First-principles data

## diamond cubic Si [Fd-3m]
PBEsol results
shear modulus (Hill average): 61.60 GPa
Young's modulus (Hill average): 151.6 GPa
elastic constant C11: 156.7 GPa
elastic constant C12: 62.41 GPa
elastic constant C44: 73.68 GPa
highest zone-centre vibration of the computed cell: 509.3 cm⁻¹
lab value: shear modulus = 64 GPa (300 K), Young's modulus = 161 GPa (polycrystal, polysilicon), C11 = 165.7 GPa (diamond cubic, single crystal, 300 K, picosecond acoustics phonon imaging), C12 = 64 GPa (single crystal, 300 K), C44 = 80 GPa (single crystal, 300 K)

## tetragonal platinum(II) sulfide
PBEsol results
calculated band gap: 0.52 eV
lab value: band gap = 0.64 eV (thermal gap)

## KSnAs [P6₃mc, no. 186]
PET-OMAD-S+D3(BJ) (machine-learned potential) results
volume: 29.0 Å³/atom
lab value: volume = 31.13 Å³/atom (diffraction)

## ordered Mg₀.₅Zn₀.₅O [P6̄m2, no. 187], -3% (0001) biaxial strain
PBE results
calculated band gap: 1.61 eV
lab value: Mg0.5Zn0.5O (alloy): band gap = 4.5 eV (film)

## alpha′-Ag₃In
r2SCAN+D3(BJ) results
volume: 18.0 Å³/atom
lab value: volume = 17.79 Å³/atom (diffraction)

## MgCdS2 [P-4m2], +2% biaxial strain in the (001) plane
PBEsol results
volume: 23.8 Å³/atom

## SrPd [Cmcm, no. 63], fixed LaPd cell
PBEsol results
density of states within about 0.2 eV of the Fermi level: 0.224 states/eV per atom
mean Fermi velocity: 3.222 10⁵ m/s

## delta-titanium hydride [Fm3̄m, no. 225]
r2SCAN results
density of states within about 0.2 eV of the Fermi level: 0.542 states/eV per atom
mean Fermi velocity: 2.007 10⁵ m/s
Drude plasma energy (mean over directions): 3.001 eV
resistivity times mean free path, ρλ (mean over directions): 10.72 10⁻¹⁶ Ω m²

## TaCo₂Ag [P4/mmm, no. 123]
r2SCAN results
remark: doubtful
density of states within about 0.2 eV of the Fermi level: 0.159 states/eV per atom

## L10 AuCu [P4/mmm, no. 123], under 9 GPa
PBEsol results
remark: without LO-TO splitting
highest zone-center phonon: 229 cm-1

## delafossite copper gallium oxide [R3̄m, no. 166]
PBEsol results
electron effective mass: 0.47 m_e

## GaAl3N4 [P3m1]
PET-MAD-S 1.6 (machine-learned potential) results
mean lattice thermal conductivity at 300 K: 140.3 W/(m K)
lattice thermal conductivity across the c axis at 300 K: 172.2 W/(m K)
lattice thermal conductivity along the c axis at 300 K: 76.52 W/(m K)
mean lattice thermal conductivity at 300 K with a single isotope of each element: 145.5 W/(m K)

## TiAl3 [Cmmm]
PBE results
volume: 16.2 Å³/atom

## antiperovskite Sc₃InC
PBEsol results
bulk modulus: 106 GPa

## rock-salt calcium telluride [Fm3̄m, no. 225]
PW91 results
volume: 32.6 Å³/atom
lab value: volume = 31.93 Å³/atom (diffraction)

## hcp cadmium, +0.75% (101̄0) biaxial strain
RPBE+D3 results
mean Fermi velocity: 11.75 10⁵ m/s
mean in-plane stress, positive in tension: 0.597 GPa

## AlAs (aluminum arsenide), fixed AlP cell
PBEsol results
mean distance to the nearest neighbour: 2.367 Å
mean distance from the As site to its 4 nearest neighbours: 2.367 Å

## ordered Ta₀.₅Nb₀.₅P [P6̄m2, no. 187]
MACE-MPA-0 (machine-learned potential) results
shear modulus (Hill average): 109.7 GPa
Young's modulus (Hill average): 275.2 GPa
elastic constant C11: 282.4 GPa
elastic constant C12: 115.8 GPa
elastic constant C13: 127.2 GPa
elastic constant C33: 397.5 GPa

## HfTiO4 [I41/amd]
LDA results
remark: doubtful: it includes the strain energy of another functional's geometry
formation energy: -3.59 eV/atom
lab value: HfTiO4 (orthorhombic alpha-PbO2 type, disordered, Pbcn): formation enthalpy = -2034 kJ/mol (powder, 298 K, oxide-melt solution calorimetry with tabulated oxide enthalpies)

## WTaCSi [P3m1, no. 156]
PET-MAD-S 1.6 (machine-learned potential) results
lowest optical phonon at the zone centre (negative if imaginary): 134.7 cm⁻¹

## ZrSiC₂ [P3m1, no. 156], -3% (0001) biaxial strain
r2SCAN results
volume: 12.9 Å³/atom

## LiMg [Cmme], 2 + 2 superlattice
r2SCAN results
resistivity at 300 K: 6.1 μΩ cm

## hcp rhenium [P6₃/mmc, no. 194], -2.4% (0001) biaxial strain
PET-MAD-S 1.6 (machine-learned potential) results
energy relative to the unstrained cell: 29.68 meV/atom
mean in-plane stress, positive in tension: -14.99 GPa

## ZrNbC [R3m, no. 160]
PBEsol results
volume: 15.2 Å³/atom